DFT results

Formula & Space group & System & Functional & Remark & Result & measured \\
\hline
O$_{4}$SiSn & Cmmm, #65 & biaxially strained by +0.8% in the (100) plane & r2SCAN+D3(BJ) & - & average ε$_{∞}$ 3.918 & - \\
wurtzite BeTe & P6$_{3}$mc, #186 & - & GGA-PBE & - & average ε$_{∞}$ 7.501 & BeTe (zinc blende, F-43m): electronic permittivity 7 (298 K, infrared reflection) \\
beta-Ge$_{3}$N$_{4}$ & P6$_{3}$/m, #176 & initial structure: P63 & r²SCAN & - & average ε$_{∞}$ 4.806 & - \\
AlB$_{2}$N$_{4}$Sc & P-42m, #111 & - & GGA-PBEsol & - & average ε$_{∞}$ 6.457; isotropically averaged refractive index n(λ → ∞) 2.541; extraordinary minus ordinary refractive index 0.154 & - \\
O$_{6}$PbSr$_{2}$Ti & P4/mmm, #123 & - & GGA-PBEsol & doubtful & average ε$_{∞}$ 5.823 & - \\
periclase (MgO) & - & - & LDA & - & average ε$_{∞}$ 3.189; isotropically averaged refractive index n(λ → ∞) 1.786; extraordinary minus ordinary refractive index 0.000 & electronic permittivity 2.95 (rocksalt, single crystal, 295 K, infrared reflectance), refractive index 1.74 (periclase, visible light) \\
AlN$_{2}$Sc & P3m1, #156 & at the lattice parameters of GaAlN$_{2}$ & LDA & - & average ε$_{∞}$ 5.932; isotropically averaged refractive index n(λ → ∞) 2.436; extraordinary minus ordinary refractive index -0.035 & - \\
O$_{4}$SiZr & Cmmm, #65 & at the lattice parameters of ZrGeO$_{4}$ & GGA-PBEsol & doubtful & average ε$_{∞}$ 4.732 & unstrained O4SiZr (phase not stated): electronic permittivity 3.8 (refractive index squared) \\